KSrSb (P4/nmm)
functional: r2SCAN+rVV10
volume: 43.2 Å³ per atom

Y3TiPd4Sb4 (P-43m), (111) surface
functional: r²SCAN
surface formation energy: 1.31 J/m²

vanadium(III) fluoride (R-3c)
functional: r2SCAN+U
volume: 12.6 Å³ per atom
measured: volume 12.95 Å³/atom (diffraction)

Li2Tc2N3H(0001) surface (P63/mmc)
functional: r²SCAN
surface formation energy: 1.10 J/m²

Ti4MnN2 (Cmcm)
functional: r²SCAN
magnetic moment per atom: 0.00 μB per atom

ScC3Bi4 (P3m1)
functional: r2SCAN+rVV10
density: 8.12 g/cm3
energy above the lowest-energy combination of other phases: 108 meV atom⁻¹
total density of states (TDOS) at E_F: 0.37 per eV per atom

Bi2SbTe5 (P-3m1)
functional: r2SCAN+rVV10
volume: 34.2 Å³ per atom

Mn2NF (P4/nmm)
functional: r²SCAN
maximum atomic magnetic moment μ_max: 3.68 Bohr magnetons
spontaneous magnetization: 0.00 T
absolute DOS spin polarization at E_F: 0.00 %

CuPdO2 (P42/mmc)
functional: r2SCAN+U
volume: 11.7 Å³ per atom

CaNiIn2O5 (Cmcm)
functional: r2SCAN+U
maximum atomic magnetic moment μ_max: 1.65 Bohr magnetons
spontaneous magnetization: 0.00 T
energy of the lowest non-ferromagnetic order relative to the ferromagnetic state: -25 meV per magnetic atom

MgMn3O4 (P-43m)
functional: HSE
theoretical electronic band gap: 2.16 eV

Cr2FeP3(100) surface (P21/c)
functional: r²SCAN
surface formation energy: 1.50 J/m²

V4SiO6 (Pnma)
functional: r2SCAN+U
density: 5.05 g/cm3
energy above the lowest-energy combination of other phases: 137 meV atom⁻¹

C8HS (P1), no spin
functional: r2SCAN+rVV10
density: 1.99 g/cm3
cohesive energy of the solid: 6.71 eV/atom

Mn2Be (I4/mcm), double counting: fixed, bands: pbesol, kelvin: 600
functional: PBEsol+DMFT at 600 K with a fixed double counting
magnetic-ion character at the poorer band edge in DMFT, set to 0 if gapless or if a wide band determines the gap: 0.00 %

K4Na2Co2O5 (P42/mnm)
functional: r2SCAN+U
volume: 18.2 Å³ per atom